Computed values

compound  symmetry  case  method  remark  result  observed
Sn₄Ga₃In₃CdHg₃P₁₄  C2, No. 5  -  r²SCAN  -  r2SCAN electronic dielectric constant 11.47  -
AgNaGeF₆  P3̄1c, No. 163  -  HSE06  -  total magnetic moment per atom 0.0 μB/atom  -
Ag₁₆Cu₈SbO₃₂P₇  P1, No. 1  -  r²SCAN  -  volume per atom 13 Å³ per atom  -
FeAl  R-3m  -  r²SCAN  -  E_form -0.2 eV/atom  FeAl (Pm-3m): formation enthalpy -50 kJ/mol (thermochemical measurement)
NaSiSe2  P2/c  (10-1) surface  r²SCAN+rVV10  may be polar  E_surf 0.6 J m-2  -
Ti₄N₃  I4/mmm, No. 139  -  r²SCAN  -  volume per atom 11 Å³ per atom  -
Li3Ti7Ir7Cu3Ga3Sb4  R3  (10-10) surface  r²SCAN  may be polar  E_surf 1.7 J m-2  -
MgZrO₃ (magnesium zirconate)  R3c, No. 161  (011̄5) surface  r²SCAN  -  E_surf 1.8 J m-2  -
Bi₄CuNiMg₂Lu₂  R3m, No. 160  -  HSE06+D3  -  theoretical band-gap energy 0.0 eV  -
Bi₂HfSc (101̄0)  P3̄m1, No. 164  -  r²SCAN  on (10−10), N next to Hf and Sc, H to Hf  DFT-r2SCAN reaction barrier for NH₃ dissociation from the adsorbed molecular precursor 0.93 eV; NH₃ dissociation TS energy (r2SCAN) -0.28 eV; r2SCAN final-state (FS) energy of NH₃ split into neighbouring adsorbates -1.35 eV  -
LaAsS  P2₁/m, No. 11  -  r²SCAN+rVV10  -  volume per atom 24 Å³ per atom  -
Tl₂WO₄ (thallium tungstate)  P2₁2₁2₁, No. 19  -  r²SCAN+rVV10  -  theoretical density 8.19 g/cm^3; energy relative to competing phases 6 meV atom⁻¹; atomization energy per atom 5.25 eV/atom  Tl2WO4 (hexagonal): density 7.854 g/cm³